Cu2SeBr2 [Pmmm, no. 47] by rev-vdW-DF2 → formation energy -0.26 eV/atom
ordered In0.5Ga0.5S [P-3m1, no. 164] by DFT-PBE → calculated band gap 1.00 eV
MnO2 [Fm-3m] by hybrid DFT (HSE06) → largest spin moment on one atom 3.812 μB; vs measured: MnO2 (rutile, P42/mnm): ordered moment 2.34 μB (for Mn, neutron scattering)
VIr2NiSi4 [P4/mmm, no. 123] by PW91 (remark: doubtful: it includes the strain energy of another functional's geometry) → formation energy -0.28 eV/atom
selenium [Pmma, no. 51], +3% biaxial strain in the (001) plane by r2SCAN+D3(BJ) → longest distance from Se to its first shell of neighbours 2.781 Å, strain normal to the (001) plane -3.820 %
Bi4Te2Se [R-3m, no. 166], +0.8% uniaxial strain along [1-100] by PBE+D3(BJ) → lowest optical phonon at the zone centre (negative if imaginary) 30.37 cm⁻¹
FeB-type titanium monosilicide [Pnma, no. 62], +2% uniaxial strain along [001] by DFT-PBEsol → density of states within about 0.2 eV of the Fermi level 0.321 states/eV per atom, energy relative to the unstrained cell 5.022 meV/atom, uniaxial stress, positive in tension 5.532 GPa
gallium selenide, freestanding sheet, +3% uniaxial strain in its plane, at right angles to a shortest lattice vector, other dimensions held by DFT-PBE (remark: without LO-TO splitting) → highest zone-center phonon frequency 288 cm-1
c-sodium thiophosphate by MACE-MPA-0+D3(BJ) (machine-learned potential) → bulk modulus 31 GPa
Bi2Sb4Te9 [P-3m1, no. 164], -4.5% biaxial strain in the (0001) plane, other dimensions held by PBE+D3(BJ) → energy relative to the unstrained cell 43.69 meV/atom, mean in-plane stress, positive in tension -4.937 GPa
K2TeCl3I3 [R3m] by DFT-PBEsol (remark: doubtful) → hole mass (harmonic mean over directions) 1.447 m_e
α-molybdenum diboride [P6/mmm, no. 191] by RPBE (remark: doubtful: it includes the strain energy of another functional's geometry) → formation energy -0.28 eV/atom; vs measured: formation enthalpy -96.3 kJ/mol (hexagonal, 298 K)